First-principles data

formula  symmetry  system  measured  functional  remark  result
tetragonal AlCu$_3$Se$_4$ (1 1 4)  I$\bar{4}$2m, no. 121  -  -  r2SCAN+rVV10  -  γ$_{surf}$ 0.69 J m⁻²
trigonal Cu$_2$BaSiS$_4$  P3$_1$21, no. 152  -  -  hybrid DFT (HSE06)  -  computed minimum direct band gap 3.29 eV; computed E$_g$ (with SOC) 3.25 eV; mass density 4.12 g/cm³; E$_{compound}$ − E$_{competing}$ phases -39 meV/atom
orthorhombic AlCuNa$_2$P$_2$  Ibam, no. 72  -  -  r2SCAN+rVV10  -  total magnetic moment per atom 0.00 Bohr magnetons per atom
tetragonal ordered Cd$_{0.75}$Zn$_{0.25}$Te  I$\bar{4}$2m, no. 121  As$_\text{Te}$ center  -  the study of a defect (r2SCAN+rVV10, against HSE06's band edges)  -  E$_f$(defect) at E$_F$ = (E$_V$ + E$_C$)/2 for the most favorable chemical potentials 0.37 eV; defect formation energy at mid-gap on the lowest-energy site under the most favorable growth conditions 0.37 eV
monoclinic Ga$_3$AgMg$_6$  P2$_1$/m, no. 11  -  -  DFT (r2SCAN)  -  mean atomic volume 19.1 A^3/atom
tetragonal AlRe$_2$ (1 0 3)  I4/mmm, no. 139  -  -  DFT (r2SCAN)  -  E$_{vac}$ − E$_F$ 5.12 eV
cubic ZnCa$_3$O  Pm$\bar{3}$m, no. 221  -  -  r2SCAN+rVV10  -  bulk modulus 53 GPa
cubic ZnMoTi$_2$  Fm$\bar{3}$m, no. 225  -  -  DFT (r2SCAN)  -  rigidity modulus 49 GPa; Young's modulus 134 GPa
SmAuIn  P-62m  -  -  DFT (r2SCAN)  -  rigidity modulus 38 GPa; Young's modulus 99 GPa
NaCuO  I4/mmm  -  -  DFT (r2SCAN)  -  rigidity modulus 25 GPa; Young's modulus 64 GPa
Ga(NO2)(NO3)4  C2  -  -  G₀W₀@r2SCAN, before the exciton  -  computed G₀W₀ quasiparticle gap (excitonic effects neglected) 6.25 eV
tetragonal In$_2$CuY  I4/mmm, no. 139  -  -  r2SCAN+rVV10  -  elongation of the Wulff shape 1; flatness of the Wulff construction 1.11; Wulff area ratio A$_{hkl}$/A$_{total}$ for the dominant form 31 %; Wulff-averaged surface energy 1.269 J m⁻²; formation energy of a 5 nm nanoparticle -0.251 eV/atom; particle sphericity from the Wulff construction 0.96
wolframite-type MoMnO$_4$  P2/c, no. 13  -  -  r2SCAN+U  -  OH adsorption free energy 1.21 eV; η$_{OER}$ 0.94 V; ΔG(OH* → O*) 2.17 eV
orthorhombic V$_{10}$BaO$_{15}$  Cmce, no. 64  -  volume 10.47 Å³/atom (diffraction)  r2SCAN+U  -  mean atomic volume 10.8 A^3/atom
tetragonal AgTi$_2$Si$_2$  P4/mbm, no. 127  -  -  DFT (r2SCAN)  -  mean atomic volume 15.3 A^3/atom
hexagonal Fe$_3$MnTi$_2$  P6$_3$/mmc, no. 194  -  -  DFT (r2SCAN)  -  mean atomic volume 13.5 A^3/atom
tetragonal LaLi$_2$Ge$_2$  I4/mmm, no. 139  -  -  DFT (r2SCAN)  -  enthalpy of formation -0.68 eV/atom
cubic ordered Hg$_{0.125}$Cd$_{0.875}$Te  F$\bar{4}$3m, no. 216  -  -  r2SCAN+rVV10  -  mean atomic volume 34.6 A^3/atom
cubic NbO (1 0 0)  Pm$\bar{3}$m, no. 221  -  -  DFT (r2SCAN)  -  γ$_{surf}$ 1.67 J m⁻²
monoclinic In$_5$CuLu$_6$O$_{18}$  Cm, no. 8  -  -  r2SCANh  -  computed VBM–CBM gap 1.72 eV
Pb2Bi2Po2S3  P-3m1  -  -  hybrid DFT (HSE06)  -  computed minimum direct band gap 0.62 eV; computed E$_g$ (with SOC) 0.00 eV
cubic GaP  -  -  -  r2SCAN+rVV10  -  ε$_{static}$ (polaron model input) 11.3; mean longitudinal optical phonon energy ħω_LO 50 meV
monoclinic ordered NiGe$_{0.75}$Si$_{0.25}$ (1 0 $\bar{3}$)  P2$_1$/m, no. 11  non-spin-polarized  -  DFT (r2SCAN)  -  γ$_{surf}$ 1.51 J m⁻²
Zn2TiO4  P4322  -  -  HSE06 with spin-orbit coupling where it matters, at 300 K  -  density of states effective mass for electrons m$_{de}$ with the HSE06 hybrid functional 1.68 m_e
tetragonal SnRbTe$_2$  I4/mcm, no. 140  -  -  DFT (r2SCAN)  -  computed VBM–CBM gap 0.00 eV
CeCoAl  C2/m  (100) surface, no spin  -  DFT (r2SCAN)  -  γ$_{surf}$ 1.29 J m⁻²
tetragonal MoNb$_2$B$_2$ (2 0 1)  P4/mbm, no. 127  -  -  RPBE  -  RPBE ΔE$_{ads}$(*N) -1.39 eV
orthorhombic VTaB$_3$  Cmcm, no. 63  dilute solid solution of indium  -  DFT (r2SCAN)  -  enthalpy of solution of In 3.36 eV; In solution enthalpy at saturation 3.36 eV; misfit volume of In 7.2 Å³
tetragonal DyS$_2$  P4/nmm, no. 129  -  -  DFT (r2SCAN)  -  enthalpy of formation -1.94 eV/atom
rosiaite-type CaSb$_2$O$_6$ (0001)  -  -  -  r2SCAN+rVV10  -  electron affinity (semilocal DFT) 2.28 eV; ionisation energy I at the semilocal level 5.90 eV
monoclinic RuGa$_{15}$Si$_{16}$O$_{48}$  Cm, no. 8  -  -  DFT (r2SCAN)  the magnetic order is undecided  total magnetic moment per atom 0.01 Bohr magnetons per atom
monoclinic CdNa$_2$Ge$_2$Se$_6$  Cc, no. 9  -  -  HSE06+D3  -  computed VBM–CBM gap 2.45 eV